DFT results

Q: What does G0W0 from r2SCAN give for hexagonal gallium aluminum nitride (Ga₃AlN₄) in P6₃mc?
A: The computed excess of the least direct gap over the band gap by G0W0, before the exciton is 0.00 eV.

Q: What does r2SCAN give for the (010) surface of InVO4 in Pban?
A: The ionization energy is 8.02 eV.

Task: estimate the r2SCAN+rVV10 result for orthorhombic intermetallic MgNi₂Bi₄ in Cmcm.
Answer: shear modulus 20 GPa and Young's modulus 52 GPa

Task: estimate the r2SCAN+rVV10 result for orthorhombic yttrium thorium protactinium arsenide (YThPaAs₄) in I2₁2₁2₁.
Answer: density 8.66 g/cm³, energy above competing phases 39 meV/atom and cohesive energy 5.66 eV/atom

Q: What does r2SCAN+U+rVV10 give for monoclinic VSbO₄Se in P2₁?
A: The density is 5.38 g/cm³ and the energy above competing phases is 73 meV/atom.

Experimentally, GeTe (R3m) has a formation enthalpy of -33.5 kJ/mol.
Q: What does vdW-DF-cx give for rhombohedral germanium telluride (GeTe) in R3̄m?
A: The formation energy is -0.08 eV/atom.

Q: What does r2SCAN0 give for rhombohedral lanthanum samarium thorium oxide (La₂Sm₃Th₃O₁₂) in R3m (remark: 4f levels left out)?
A: The computed band gap is 1.48 eV.

Task: estimate the r2SCAN result for trigonal calcium gallium arsenide (Ca₄Ga₅As) in P3̄m1.
Answer: net magnetic moment 0.00 μB/atom

Task: estimate the r2SCAN result for VAl4C4 in P21/m.
Answer: density 3.48 g/cm³, energy above competing phases 152 meV/atom, cohesive energy 5.65 eV/atom and states at Fermi level 0.15 per eV per atom

Task: estimate the r2SCAN result for trigonal zinc scandium niobium nitride (ZnScNb₂N₅) in P3m1.
Answer: formation energy -1.11 eV/atom

Task: estimate the r2SCAN result for the (221̄) surface plane of monoclinic intermetallic Fe₇Al in C2/m.
Answer: surface energy 2.42 J/m2

In experiments on CsI (Pm-3m), the formation enthalpy is -337 kJ/mol (298 K).
Task: estimate the r2SCANh result for CsCl-type CsI in Pm-3m.
Answer: formation energy -1.81 eV/atom

Q: What does r2SCAN+U give for triclinic HoCdMnScO₆ in P1̄?
A: The volume is 11.2 Å³/atom.

Task: estimate the r2SCAN result for tetragonal intermetallic Mn₂CoBe in P4₂/mnm.
Answer: shear modulus 78 GPa and Young's modulus 190 GPa

Q: What does r2SCAN give for orthorhombic yttrium niobium oxide (YNbO₃) in Pma2?
A: The formation energy is -3.31 eV/atom.

Task: estimate the r2SCAN+U result for the (111) surface plane of cubic neodymium copper iron oxide (NdCu₃Fe₄O₁₂) in Im3̄ (remark: may be polar).
Answer: surface energy 1.65 J/m2

Q: What does r2SCAN give for Cu2TaO4 in P-1?
A: The largest atomic moment is 0.61 μB, the magnetisation is 0.00 T and the lead of parallel spins over the best other order is -18 meV per magnetic atom.

Q: What does r2SCAN+rVV10 give for IrMo3Te5 in P-1 (no spin)?
A: The formation energy is -0.28 eV/atom.

Task: estimate the r2SCAN+rVV10 result for orthorhombic yttrium scandium telluride (YScTe₃) in Pnma.
Answer: density 5.75 g/cm³, energy above competing phases 24 meV/atom and cohesive energy 4.75 eV/atom

Q: What does r2SCAN give for rhombohedral Ti₃Mo₂C₃N₂ in R3̄m?
A: The volume is 9.9 Å³/atom.

Q: What does r2SCAN give for orthorhombic TmB₁₂C₂ in Imma (remark: 4f levels left out)?
A: The computed band gap is 0.00 eV.

Q: What does r2SCAN give for monoclinic Ni₁₀Co₇Fe₆Si₇O₄₀ in Cm?
A: The density is 5.32 g/cm³, the energy above competing phases is 37 meV/atom and the cohesive energy is 5.45 eV/atom.

Task: estimate the r2SCAN result for orthorhombic inverse perovskite Ca₃SiO in Pnma.
Answer: net magnetic moment 0.00 μB/atom

Q: What does the RPA on the spins' coupling (on r2SCAN+U's orbitals) give for Fe7(BF4)F20 in P1?
A: The lead of parallel spins by the RPA is -86 meV per magnetic atom.

Q: What does r2SCAN+U give for rhombohedral zinc manganese oxide (ZnMnO₂) in R3̄m?
A: The density is 6.12 g/cm³ and the energy above competing phases is 61 meV/atom.

Experiment gives ZnSb (Pbca) a volume of 24.41 Å³/atom (diffraction) and a formation enthalpy of -14.6 kJ/mol.
Q: What does the learned potential PET-MAD, at its own relaxed structure and not DFT's give for orthorhombic zinc monoantimonide (ZnSb) in Pnnm?
A: The volume in a learned potential, at its own relaxed structure is 25.58 Å³ per atom, the formation energy in a learned potential, at its own relaxed structures is -0.085 eV per atom and the energy above rivals in a learned potential, at its own relaxed structures is -9 meV per atom.

Task: estimate the r2SCAN result for tetragonal tantalum iron carbide (TaFe₅C) in P4/mmm.
Answer: magnetisation μ0M in r2SCAN 1.80 T

Task: estimate the diffusion Monte Carlo on cohesion (with LDA's fixed nodes) result for triclinic (C₆H₁₆O₃N₂)Cl₂·H₂O in P1.
Answer: cohesive energy by diffusion Monte Carlo 4.07 eV per atom

Q: What does r2SCAN give for the (101̄0) surface plane of hexagonal intermetallic TcMnOs₆ in P6̄m2?
A: The surface energy is 3.16 J/m2.

Task: estimate the r2SCAN+rVV10 result for orthorhombic PtTh₂H₃O₂ in Immm.
Answer: formation energy -1.90 eV/atom

Q: What does r2SCAN+rVV10 give for triclinic Ag₂BiGeO₅ in P1̄?
A: The formation energy is -1.00 eV/atom.

Q: What does r2SCAN give for CuIrO3 in P2/m (remark: the magnetic order is undecided)?
A: The net magnetic moment is 0.03 μB/atom.